PBE+D3(BJ) gives hcp K [P6₃/mmc] a calculated band gap Eg of 0.00 eV. In the lab, K (Im-3m) shows a band gap of 0 eV (a metal, no gap).

HSE06@PBE predicts that MgCdTe₂ [R3m] (biaxial ε∥ = -3%, (0001) plane) has a calculated band gap Eg of 2.11 eV.

GGA-PBE gives Al₂PAs [R3m] a calculated band gap Eg of 1.37 eV.

HSE06@PBE gives BaSrZr₂O₆ [Amm2] (+4.5% shear deformation between [010] and [001]) a calculated band gap Eg of 5.30 eV.

GGA-PBEsol gives Ge2SbAsTe5 [P3m1] (+1% biaxial strain in the (0001) plane, other dimensions held) a calculated band gap Eg of 0.00 eV.

GGA-PBEsol predicts that Zr₂CN [R3̄m] (biaxial ε∥ = +0.5%, (0001) plane) has a calculated band gap Eg of 0.00 eV.

GW (G₀W₀@PBEsol) gives RuSi [F-43m] a calculated band gap Eg of 0.37 eV. When RuSi (P213) is measured, the band gap is 0.26 eV (electrical transport).

GW (G₀W₀@PBEsol) predicts that 2H-WSe₂ [P6₃/mmc] (biaxial ε∥ = +2.4%, (0001) plane) has a calculated band gap Eg of 1.18 eV. In experiments on unstrained WSe2 (2H, P63/mmc), the band gap is 1.3 eV (time-resolved ARPES).

SCAN predicts that cubic perovskite RbBiO3 [Pm-3m] (on the lattice of CsBiO3) has a calculated band gap Eg of 0.00 eV.

LDA predicts that sphalerite (ZnS) has a calculated band gap Eg of 2.39 eV. Measurements on it find a band gap of 3.54 eV (sphalerite, 298 K).

PBE0 gives 3C-SiC a calculated band gap Eg of 3.18 eV. Experimentally, it has a band gap of 2.36 eV (3C, 300 K).

PBE+D3(BJ) gives AlIn₂N₃ [P6̄m2] a calculated band gap Eg of 0.00 eV.

PW91 gives Bi₈Se₃S [P3m1] (ε = +2.4% along [0001], all other strain components zero) a calculated band gap Eg of 0.00 eV.

HSE predicts that Hf₃TiO₈ [Cmmm] has a calculated band gap Eg of 3.09 eV.

LDA predicts that PbSnTe₂ [R3̄m] has a calculated band gap Eg of 0.18 eV.

vdW-DF2 gives Au₄In₇Sb [Amm2] (+3% [010] uniaxial strain) a calculated band gap Eg of 0.00 eV.

r²SCAN predicts that In₂GaAlO₆ [R3] (+1.5% [112̄0] uniaxial strain) has a calculated band gap Eg of 2.76 eV.

GGA-PBEsol predicts that InGa2P3 [C2221] (on the lattice of InGa2As3) has a calculated band gap Eg of 0.46 eV.

GGA-PBE gives In₂GaSb₃ [P3m1] (biaxial ε∥ = +3%, (0001) plane) a calculated band gap Eg of 0.00 eV.

revPBE+D3(BJ) predicts that AgCu₂Al₃O₆ [C2/m] (biaxial ε∥ = -1%, (001) plane) has a calculated band gap Eg of 1.66 eV.

PBE+D3 gives MgAlCH [P4/mmm] (-0.75% [110] uniaxial strain) a calculated band gap Eg of 0.00 eV.

rSCAN predicts that Ba₂ZrTiO₆ [Fm3̄m] (keeping the Pb₂ZrTiO₆ lattice) has a calculated band gap Eg of 2.90 eV. Measurements on unstrained Ba2ZrTiO6 (alloy, Pm-3m) find a band gap of 3.3 eV (diffuse reflectance).

RPBE gives ε-CoSi (under 8 GPa pressure) a calculated band gap Eg of 0.00 eV.

HSE predicts that K₂PdC₂ [P3̄m1] (+1.2% [0001] uniaxial strain) has a calculated band gap Eg of 2.33 eV. Experimentally, K2PdC2 (P-3m1) has an optical gap of 2.55 eV (at the absorption edge's inflection point, at an unstated temperature, by diffuse reflectance, on a powder).